Computed values

With PBE, we obtain for ScIn2GaO6 (R3) (+2% uniaxial strain along [1-100]) a calculated smallest valence-to-conduction band gap at the same k-point of 2.566 eV. Calculations on LaEuP$_{2}$O$_{8}$ (I$\bar{4}$m2, #119) ((110) in-plane biaxial strain of +2%) with PBEsol yield a DOS near E$_{F}$ (about ±0.4 eV) of 0.724 states/eV per atom, a spin polarization P close to the Fermi level of 91.92 %, a maximum local spin moment of 6.041 μB, a strain energy per atom of 4.287 meV per atom and an average in-plane normal stress (+ tensile, − compressive) of 2.718 GPa. Calculations on cubic PbVO3 (Pm-3m) (spins alternating (111) planes) with PBE yield a calculated energy gap of 0.0 eV. Calculations on 2H-WS$_{2}$ with optB88-vdW yield a calculated energy gap of 1.0 eV. As measured, it has a band gap of 1.4 eV (layered van der Waals crystal, 300 K, ionic liquid-gated ambipolar transistor transfer curves). Calculations on PbSb2O6 (P-31m) with r²SCAN yield a hole conductivity effective mass (directional harmonic mean) of 0.682 m₀. Calculations on Mn$_{6}$GaO$_{8}$ (R$\bar{3}$m, #166) with r²SCAN yield a maximum local spin moment of 4.390 μB. With LDA, we obtain for wurtzite CuCl (P6$_{3}$mc, #186) an average electron effective mass of 0.20 m₀. As measured, CuCl (zinc blende, F-43m) has an electron mass of 0.42 m_e. Calculations on PtPdBr$_{8}$ (Imm2, #44) with PW91 (remark: doubtful: it includes the strain energy of another functional's geometry) yield a formation energy from the elements of -0.3 eV atom⁻¹. With PBEsol, we obtain for Ni3Sn (P63/mmc) a V/N of 12 A^3/atom. In the lab, Ni3Sn (P63/mmc) shows a volume of 12.89 Å³/atom (diffraction). Calculations on NaPO$_{3}$ (R$\bar{3}$c, #167) ((0001) in-plane biaxial strain of +1.5%) with PBE yield a V/N of 15 A^3/atom. In experiments on unstrained NaPO3 (P21/c), the volume is 13.00 Å³/atom (diffraction). With PBEsol, we obtain for InAlN$_{2}$ (P3m1, #156) a hole conductivity effective mass (directional harmonic mean) of 0.408 m₀. Calculations on zinc-blende FeN (F-43m) (+1.5% biaxial strain in the (001) plane, other dimensions held) with LDA yield a calculated energy gap of 0.0 eV. With PBE, we obtain for matlockite-type PbFBr (cell parameters taken from PbFCl) a total (electronic + ionic) dielectric constant of 30. Calculations on Ga$_{2}$Al$_{3}$Sb$_{4}$As (Imm2, #44) with MS2 yield a V/N of 28 A^3/atom. With r²SCAN, we obtain for β-Si3N4 (P63/m) (started as P63/m) (remark: doubtful: it includes the strain energy of another functional's geometry) a formation energy from the elements of -1.3 eV atom⁻¹. As measured, it has a formation enthalpy of -828 kJ/mol (powder, 298.15 K, fluorine combustion calorimetry). With LDA, we obtain for hcp Pd (P6$_{3}$/mmc, #194) a DOS near E$_{F}$ (about ±0.2 eV) of 2.348 states/eV per atom and an average Fermi velocity of 2.513 10⁵ m/s. Calculations on Sc$_{3}$InGa$_{2}$N$_{6}$ (P3m1, #156) with PBEsol yield an average electron effective mass of 0.45 m₀. With PBE, we obtain for TbNi5Sb (R-3m, #166) a lattice constant a of 4.882 Å and a c of 29.08 Å. With GFN1-xTB (tight binding), we obtain for SnGeSi$_{4}$ (Imm2, #44) ((001) in-plane biaxial strain of -1.5%) a strain energy per atom of 3.623 meV per atom and an average in-plane normal stress (+ tensile, − compressive) of -1.637 GPa. With PBEsol, we obtain for KCr$_{3}$O$_{8}$ (C2/m, #12) a maximum local spin moment of 2.397 μB. With optB88-vdW, we obtain for CoAg2Cu (P2/m) (-1.6% biaxial strain in the (010) plane) a calculated energy gap of 0.0 eV. Calculations on Ge$_{2}$S$_{3}$Se (P3m1, #156) (cell parameters taken from Sn$_{2}$S$_{3}$Se) with r²SCAN+rVV10 yield a calculated smallest valence-to-conduction band gap at the same k-point of 0.409 eV. Calculations on CaNi$_{2}$P$_{2}$ (I4/mmm, #139) (under uniaxial strain of +2.4% in the [001] direction) with r²SCAN yield a DOS near E$_{F}$ (about ±0.2 eV) of 0.435 states/eV per atom. With PBE, we obtain for LaAuSn (P6$_{3}$mc, #186) a V/N of 27 A^3/atom. With PBEsol+SOC, we obtain for WGe (P-6m2) a DOS near E$_{F}$ (about ±0.2 eV) of 0.298 states/eV per atom and an average Fermi velocity of 4.466 10⁵ m/s. With r²SCAN, we obtain for Pt$_{4}$GeSi$_{3}$ (Pmc2$_{1}$, #26) (under uniaxial strain of -1% in the [010] direction) (remark: doubtful: the average over energy may be far from the value at the Fermi level itself, and can even change the other way) a DOS near E$_{F}$ (about ±0.4 eV) of 0.234 states/eV per atom. Calculations on CaV$_{2}$Al$_{2}$O$_{7}$ (C2/c, #15) with r²SCAN yield a maximum local spin moment of 1.800 μB. With MACE-MPA-0 (machine-learned potential), we obtain for CoNi$_{2}$Cu (P2/m, #10) ((010) in-plane biaxial strain of -1.2%) a V/N of 11 A^3/atom. With PBEsol, we obtain for MnCoPt$_{6}$ (P4mm, #99) a lattice constant a of 3.851 Å, a c of 7.714 Å, a ρ$_{calc}$ of 18.64 g cm⁻³ and a mean NN distance of 2.705 Å. With LAK, we obtain for rock-salt EuO (under uniaxial strain of +1% in the [111] direction) a total magnetic moment per atom of 3.5 μB/atom. Measurements on unstrained EuO (NaCl type, Fm-3m) find a saturation moment per atom of 3.4 μB (0 K). Calculations on VWTaC3 (P3m1) with PBEsol yield a ρ$_{calc}$ of 12.47 g cm⁻³, a mean NN distance of 2.141 Å, a lattice constant a of 3.055 Å, a c of 7.443 Å and a mean V-site bond distance (CN = 6) of 2.110 Å. Calculations on a freestanding sheet of Ba$_{3}$SnO$_{4}$ (-1% uniaxial strain along the shortest lattice vector) with PBEsol yield a strain energy per atom of 0.499 meV per atom and an in-plane uniaxial stress (+ tensile, − compressive) of -0.250 N/m.